Simulation summary

- Bi4Sb2Te9 (C2/m), 2D sheet, thickness of 2 layers: HSE06 E_vac − E_CBM 4.35 eV
- VCrSe2 (P-3m1), (10-10) surface, 6.3 Å film: vdW-DF-cx (remark: not the ground state) electronic DOS in a window of about ±0.2 eV centered on the Fermi energy 0.804 states/eV per atom, spin polarization P close to the Fermi level 17.95 %, largest single-site spin moment (m_max) 3.303 μ_B
- hcp Ir (P63/mmc), (11-20) surface, 8.3 Å film: revPBE electronic DOS in a window of about ±0.2 eV centered on the Fermi energy 1.179 states/eV per atom
- WNbS4, 2D sheet: PBEsol work function φ 6.00 eV
- Al5Cu2Ni2Pt (P3m1), (11-20) facet, 4.0-Å-thick slab: LDA average nearest-neighbor distance 2.412 Å, slab thickness d between the centres of the outermost atoms 2.361 Å, shortest interatomic contact 2.353 Å
- FeB-type HfSi, (0 0 1) facet, 12.9-Å-thick slab: LDA average nearest-neighbor distance 2.529 Å, slab thickness d between the centres of the outermost atoms 11.96 Å, shortest interatomic contact 2.393 Å
- GaIn2Sb3 (Imm2), (0 1 0) facet, 13.5-Å-thick slab: r2SCAN valence band maximum below the vacuum level 4.63 eV
- GaMgN (P4/nmm), neutral H in an interstitial position, 24-site supercell, all Δμ = 0 relative to the elemental phases: PBEsol formation energy 0.34 eV
- AgW3 (Pm-3m), neutral H in an interstitial position, periodic cell with 32 atoms: LDA electronic DOS in a window of about ±0.4 eV centered on the Fermi energy 0.544 states/eV per atom
- Ti2Hf2CN3 (R-3m): PBE electronic DOS in a window of about ±0.2 eV centered on the Fermi energy 0.342 states/eV per atom
- In2Ru (Fddd), neutral H in an interstitial position, 24-atom supercell, In-rich conditions: r2SCAN (remark: doubtful: it includes the strain energy of another functional's geometry) formation energy 0.66 eV
- WTiSi4 (F222), neutral W vacancy, periodic cell with 36 atoms: rev-vdW-DF2 electronic DOS in a window of about ±0.4 eV centered on the Fermi energy 0.342 states/eV per atom
- VSiC2 (P63mc): PBEsol unit cell dimension a 3.104 Å, unit-cell edge length c 10.46 Å
- In3PAs2 (P3m1), S substituting for P, 1 in 4: PBEsol ΔE_sub -0.16 eV
- SnGe2 (P3m1): PBE unit cell dimension a 4.289 Å, unit-cell edge length c 10.52 Å, density 5.231 g/cc, average nearest-neighbor distance 2.590 Å, minimum pair distance r_min (H atoms omitted) 2.499 Å
- NaCl-type ThSb: r2SCAN+rVV10 formation enthalpy -1.09 eV atom⁻¹
- Ga3TeSe2, 2D sheet: r2SCAN valence band maximum below the vacuum level 5.86 eV
- trigonal Te (P3121), (0001) facet, 11.9-Å-thick slab: PBEsol+D3 E_vac − E_CBM 5.01 eV [experiment: Te (P3121): electron affinity 4.6 eV]
- ZnCdMgO3 (P3m1), substitutional Li impurity at the Mg site, 1-in-4 replacement: HSE06 (remark: doubtful) cell spin magnetic moment 0.060 μ_B, largest single-site spin moment (m_max) 0.195 μ_B
- Ru2NbTa (P4/mmm): PBE electronic DOS in a window of about ±0.2 eV centered on the Fermi energy 0.876 states/eV per atom
- PbAu2 (I41/amd): WC atomic volume 21.4 Å3/atom [experiment: PbAu2 (Fd-3m): volume 20.75 Å³/atom (diffraction)]
- Ga2InBaNaP4 (P-42m): LDA calculated band-gap energy 0.00 eV
- Si4Ge3C (P-43m): GFN1-xTB (tight binding) bulk elastic modulus 100 GPa
- zinc-blende SnC, (1 1 0) facet, 10.8 Å film with H-terminated surfaces: HSE06@PBE E_vac − E_CBM 2.49 eV
- ScY2AlN4 (P-42m), neutral Sc vacancy, 32-atom cell: mBJ cell spin magnetic moment 3 μ_B, largest single-site spin moment (m_max) 0.480 μ_B
- Al3GaN4 (P3m1), (11-20) facet, 6.3-Å-thick slab: PBEsol E_vac − E_CBM 3.44 eV
- YSc2Al3N6 (P2/m): PBEsol formation enthalpy -1.44 eV atom⁻¹
- GeSi2N4 (Cc), B substituting for Si (site 2 of 2), 1 in 8: PBEsol largest single-site spin moment (m_max) 0.089 μ_B
- Ru2VY (P4/mmm), (1 1 0) facet, 8.7-Å-thick slab: SevenNet-0 (machine-learned potential) surface energy σ 1.28 J m-2
- Cd2Zn2SnGeO8 (Pmm2): MACE-MPA-0 (machine-learned potential) polycrystalline shear wave velocity 2.759 km s⁻¹, elastic-constant Debye temperature T_D 394.0 K
- CuLaOSe (P4/nmm), (1 0 0) facet, 8.0-Å-thick slab: LAK (remark: doubtful: it includes the strain energy of another functional's geometry) surface energy σ 0.78 J m-2
- MoWN2 (P3m1), neutral Mo vacancy (site 1 of 2), periodic cell with 32 atoms: LDA electronic DOS in a window of about ±0.4 eV centered on the Fermi energy 0.344 states/eV per atom